Simulation summary

According to PET-OMat-S (machine-learned potential), Ag₂HgSiSe₃Te (Cm, no. 8) (biaxially strained by +1.5% in the (001) plane) has a strain energy per atom of 1.676 meV atom⁻¹ and a mean in-plane stress σ∥ (positive = tensile) of 0.610 GPa.
According to HSE06, NbGeP (P4/nmm, no. 129) has an elastic stiffness c33 of 417.6 GPa, an elastic stiffness c44 of 81.54 GPa, a polycrystalline Poisson's ratio ν (Hill average) of 0.234, a longitudinal sound velocity vl (polycrystalline) of 6.820 km/s, a transverse wave speed cT in a polycrystalline solid of 4.020 km/s and a θD^el of 529.1 K.
According to PBEsol, CoNi₅ (P6̄2m, no. 189) has a frequency of the lowest Γ-point optical mode (negative values denote imaginary frequencies) of 155.1 cm⁻¹.
At the HSE06 level, CaTlSbBr₂Cl₄ (C2, no. 5) (+1.5% [001] uniaxial strain) shows a calculated Eg (direct) of 3.918 eV.
At the PBEsol level, zirconium germanate (ZrGeO₄) (Cmmm, no. 65) (biaxially strained by +0.75% in the (001) plane) shows a calculated Eg (direct) of 1.325 eV.
At the r2SCAN level, SrPdSb (P6₃/mmc, no. 194) (remark: without LO-TO splitting) shows a top zone-centre optical mode of 201 cm⁻¹.
According to HSE06, Sr₂Sc₃InO₈ (Cm, no. 8) (biaxially strained by +2.25% in the (100) plane) has an a of 10.31 Å, a lattice constant b of 3.271 Å, a lattice parameter c of 10.87 Å, a density of 5.010 g/cm3, an avg. NN distance rNN of 2.171 Å and a smallest first-neighbour distance of oxygen of 2.056 Å.
According to PET-OMAD-S (machine-learned potential), Mg₃HgSe₄ (P4̄3m, no. 215) has a transverse wave speed cT in a polycrystalline solid of 1.633 km/s and a θD^el of 183.5 K.
At the LAK level, In₂Al₂N₃As (Cm, no. 8) shows a calculated band gap of 0.0 eV.
At the HSE06 level, TiSi3C4 (R3m) (at 16 GPa) shows a calculated Eg (direct) of 2.388 eV.
According to LDA, CdScAsSe (R3m) has a bulk modulus K of 61 GPa.
At the r2SCAN+SOC level, Ag₄Au₂TaNbS₈ (P4̄m2, no. 115) shows a volume per atom of 27 Å³/atom.
According to HISS, Sc₂SnSb (R3̄m, no. 166) has a calculated band gap of 0.0 eV.
According to SevenNet-0 (machine-learned potential), Mn₃Al (Fm3̄m, no. 225) (remark: not the ground state) has a volume per atom of 12 Å³/atom.
At the HSE06 level, Mg2NBr (R-3m) shows a calculated band gap of 3.3 eV.
At the r2SCAN level, Cd6S5Se (Pmm2) shows a density of 4.876 g/cm3, an avg. NN distance rNN of 2.553 Å, an a of 4.187 Å, a lattice constant b of 12.57 Å, a lattice parameter c of 5.914 Å and a mean distance between the cadmium site and the 4 closest atoms of 2.564 Å.
According to r2SCAN, PbZn3STe3 (R3m) has a directional harmonic mean hole mass ⟨1/mh*⟩⁻¹ of 0.339 mₑ.
At the ωB97X level, Mg₂ZnO₃ (P4/nmm, no. 129) (+3% [100] uniaxial strain) shows a calculated band gap of 9.2 eV.
According to PBEsol, Ga2Sb (P63/mmc) (+2.4% uniaxial strain along [0001]) has a frequency of the lowest Γ-point optical mode (negative values denote imaginary frequencies) of -35.96 cm⁻¹.
According to HSE06+D3(BJ), TiZr₂S₂Se₄ (C2/m, no. 12) ((010)-plane biaxial strain: +2.25%, cell clamped out of plane) has a calculated Eg (direct) of 0.970 eV.
At the r2SCAN level, InGa₄AlSb₆ (P3m1, no. 156) (remark: without LO-TO splitting) shows a top zone-centre optical mode of 321 cm⁻¹.
At the PBEsol level, AlB2-type scandium diboride (P6/mmm, no. 191) (remark: doubtful: two programs disagree under PBEsol) shows a ρc (phonon-limited, 300 K) of 8.382 micro-ohm cm. Experimentally, it has a resistivity of 15 μΩ cm (295 K).
At the LDA level, B4 zinc(II) oxide (biaxially strained by -1.2% in the (101̄0) plane) shows a volume per atom of 11 Å³/atom. In experiments on unstrained ZnO (P63mc), the volume is 11.90 Å³/atom (298 K, diffraction).
At the HSE06+D3(BJ) level, HfTiNb₂Se₈ (C2/m, no. 12) shows a calculated band gap of 0.0 eV.